Simulation summary

Within DFT-r2SCAN, RbKBrI in P4/mmm ((001)-plane biaxial strain: +1.2%) is found to have a directional harmonic mean hole mass ⟨1/mh*⟩⁻¹ of 1.423 m₀.

NbP in Fm-3m was studied in DFT (LDA) (remark: doubtful: the pseudopotential, basis or grid may have caused an error), where its cell volume per atom equals 15.8 Å^3/atom.

Sc2GaAlO6 in P-6m2 was studied in DFT-r2SCAN, where its directional harmonic mean hole mass ⟨1/mh*⟩⁻¹ equals 1.132 m₀.

Within r2SCAN+D3(BJ), MgZn3Cd2O6 in Cm ((100)-plane biaxial strain: -2%) is found to have a calculated VBM–CBM gap of 0.94 eV.

Within DFT-PBEsol, Hf2TiN2O in I4/mmm (at a pressure of 12 GPa) is found to have an a of 3.094 angstrom, a lattice parameter c of 12.99 angstrom, a volumetric mass density of 11.99 g cm⁻³, a mean distance to the closest neighbouring atom of 2.143 angstrom, a minimum first-shell distance around N of 2.130 angstrom and a longest N bond length in the first coordination shell of 2.208 angstrom.

Within DFT-PBEsol, GaAlN2 in P3m1 is found to have a cell volume per atom of 10.9 Å^3/atom.

In experiments on PbTiO3 (P4mm), the volume is 12.66 Å³/atom (90 K, diffraction). Within DFT-PBEsol, cubic perovskite PbTiO3 is found to have a cell volume per atom of 12.1 Å^3/atom.

Within LAK, W2SSe3 in P-6m2 is found to have a calculated direct gap Eg,dir of 1.135 eV.

Within DFT-PBE, Ta3Zn in Pmm2 (in the Hf3Zn lattice) is found to have a N(E) within ~0.2 eV of EF of 0.847 states/eV per atom and an average Fermi velocity of 3.047 10⁵ m/s.

PbSrTi2O6 in P4mm was studied in SevenNet-0 (machine-learned potential), where its lowest zone-center optical phonon frequency (negative if imaginary) equals -76.23 1/cm.

Na8InHg3Pb4 in P-6m2 was studied in PBEsol+D3(BJ), where its calculated VBM–CBM gap equals 0.00 eV.

Within DFT-PBE, a two-dimensional crystal of CoCl2 (+0.5% in-plane uniaxial strain perpendicular to the shortest lattice vector) is found to have a largest local magnetic moment (spin contribution) of 2.467 Bohr magnetons, a strain energy of -0.193 meV atom⁻¹ and a 2D uniaxial stress σ (positive in tension) of 0.186 N/m.

Within SCAN, HfSi3C2Ge2 in P3m1 (remark: doubtful: it includes the strain energy of another functional's geometry) is found to have a ΔEf of 0.08 eV/atom.

Within DFT-PBEsol, Hf2Ta2NbC5 in R-3m ((0001)-plane biaxial strain: +2%) is found to have an a of 3.250 angstrom, a lattice parameter c of 38.52 angstrom, a volumetric mass density of 12.32 g cm⁻³, a mean distance to the closest neighbouring atom of 2.262 angstrom, a minimum first-shell distance around Hf of 2.296 angstrom and a longest Hf bond length in the first coordination shell of 2.315 angstrom.

Within MACE-MPA-0 (machine-learned potential), Ge5Si9 in R3m ((0001)-plane biaxial strain: -1.5%) is found to have a strain energy of 5.646 meV atom⁻¹ and a mean in-plane stress (negative in compression) of -2.886 GPa.

Within DFT-r2SCAN, HfSnSi4Ge6 in C222 (remark: doubtful: it includes the strain energy of another functional's geometry) is found to have a ΔEf of 0.15 eV/atom.

Within DFT (LDA), Pb3SSeTe in P3m1 is found to have an a of 4.301 angstrom, a lattice parameter c of 10.53 angstrom, a volumetric mass density of 8.465 g cm⁻³ and a mean distance to the closest neighbouring atom of 2.998 angstrom.

In experiments on GaN (P63mc), the electronic permittivity is 5.35 and the refractive index is 2.3 (wurtzite, infrared). Within PBE+D3, hexagonal GaN is found to have a relative permittivity εr (electronic contribution, averaged over directions) of 5.762 and a mean long-wavelength refractive index of 2.400.

Within DFT-PBEsol, K2SbNbO6 in P4/mmm is found to have a cell volume per atom of 12.6 Å^3/atom.

Within r2SCAN+D3(BJ), Hf2TiS3Se3 in Cm ((001)-plane biaxial strain: -0.75%) is found to have a cell volume per atom of 22.4 Å^3/atom.

Within PET-OMAD-S (machine-learned potential), Cu2PdSn in P21/m ((001)-plane biaxial strain: +1%) is found to have a strain energy of 1.379 meV atom⁻¹ and a mean in-plane stress (negative in compression) of 1.520 GPa.

CaSnHf2O6 in P4/mmm (at a pressure of 2 GPa) was studied in DFT (LDA), where its cell volume per atom equals 13.2 Å^3/atom.

Within DFT-PBE, Pb2ZrTiO6 in P4/mmm (at a pressure of 3 GPa) is found to have a directional harmonic mean hole mass ⟨1/mh*⟩⁻¹ of 0.457 m₀.

In experiments on TiO2 (anatase, I41/amd), the hole mass is 0.8 m_e (298 K). TiO2(B) in C2/m was studied in DFT-PBEsol, where its directional harmonic mean hole mass ⟨1/mh*⟩⁻¹ equals 3.687 m₀.

In experiments on Si3N4 (P63/m), the volume is 10.39 Å³/atom (150 K, diffraction). Within DFT-PBE, cubic Si3N4 is found to have a cell volume per atom of 8.5 Å^3/atom.

Within DFT-r2SCAN, SrCaTi2O6 in I4mm is found to have a volumetric mass density of 4.483 g cm⁻³, a mean distance to the closest neighbouring atom of 2.039 angstrom, an a of 5.484 angstrom, a lattice parameter c of 7.869 angstrom and an average of the 12 shortest interatomic distances from the Ca site of 2.765 angstrom.

VW2Si6 in C2/m was studied in PET-OMat-S (machine-learned potential), where its ΔEf equals -0.37 eV/atom.

Au3Ag2Cu2Sn2 in P3m1 was studied in DFT-PBEsol, where its volumetric mass density equals 12.70 g cm⁻³, its mean distance to the closest neighbouring atom equals 2.704 angstrom, its a equals 4.573 angstrom, its lattice parameter c equals 8.457 angstrom and its average of the 14 shortest interatomic distances from the Sn site equals 3.004 angstrom.

Li4TaBiNb2O12 in R3 was studied in PBE0@PBE, where its calculated VBM–CBM gap equals 4.32 eV.

MnSe in Fm-3m was studied in DFT (LDA), where its net magnetic moment μ equals 2.00 Bohr magnetons per atom.

CoNiAl2 in Pmn21 was studied in DFT-PBEsol, where its N(E) within ~0.2 eV of EF equals 0.648 states/eV per atom.

Within DFT-PBEsol, Mg3Zn2CdS3Se3 in P31m (+1.2% uniaxial strain along [0001]) is found to have a strain averaged over the two transverse directions of -0.343 %.